First-principles data

MgO2Zn (R-3m), +1% uniaxial strain along [11-20] / DFT-PBEsol / ΔE vs. the undeformed cell: 0.657 meV per atom / σ (uniaxial, tension positive): 2.386 GPa
ZrWO4F2 (Pmmm) / DFT-PBE / lattice parameter a: 3.911 Å / unit-cell parameter b: 4.149 Å / lattice parameter c: 7.982 Å / density: 4.834 g cm⁻³ / mean nearest-neighbour distance: 1.939 Å
CaGa2Se4 (I-4) / DFT (LDA) / calculated smallest valence-to-conduction band gap at the same k-point: 2.123 eV
rock-salt AsB / GFN1-xTB (tight binding) / atomic volume: 11.5 Å3/atom [expt.: AsB (F-43m): volume 13.63 Å³/atom (diffraction)]
CGe (P3m1), -1.5% biaxial strain in the (0001) plane / DFT-PBEsol / ΔE vs. the undeformed cell: 8.493 meV per atom / average in-plane stress (tensile positive): -7.844 GPa
H2NbO6Ta (R3) / DFT-PBEsol / hole effective mass (harmonic mean over directions): 0.890 mₑ
SnSi11 (C222), -0.75% biaxial strain in the (001) plane / DFT-r2SCAN / longest Sn–X distance (X = first-shell neighbor): 2.833 Å / lattice strain perpendicular to the (001) planes: 0.377 %
TiZrO4 (Cmmm), at 5 GPa / rigid-ion Morse (force field) / atomic volume: 11.4 Å3/atom
Sn4Te5Zn (I4/mmm) / BLYP / density of electronic states g(E) within roughly 0.2 eV on either side of the Fermi level: 0.095 states/eV per atom
C6SiTi5 (P31m) / MACE-MPA-0 (machine-learned potential) / atomic volume: 11.8 Å3/atom
SnPb2SeTe2 (P-3m1) / DFT (LDA) (remark: doubtful: the gap is so narrow that the bands may be inverted) / hole effective mass (harmonic mean over directions): 0.095 mₑ
HfO8Si2Sn (P3m1) / revTPSS / calculated band gap: 3.30 eV
α-Ti (P63/mmc), -2.4% biaxial strain in the (0001) plane, other dimensions held / DFT-r2SCAN / lowest q = 0 optical phonon frequency ν_opt (minus sign if imaginary): 142.9 1/cm
Al3NP2 (C222), +2% uniaxial strain along [100] / MACE-MPA-0 (machine-learned potential) / atomic volume: 16.7 Å3/atom
β-AlGaO3, -3% uniaxial strain along [010] / MACE-MPA-0+D3(BJ) (machine-learned potential) / atomic volume: 10.1 Å3/atom
Ag3Au7Bi3Sn2 (P3m1), at 1.5 GPa / LDA (VWN) / density of electronic states g(E) within roughly 0.4 eV on either side of the Fermi level: 0.354 states/eV per atom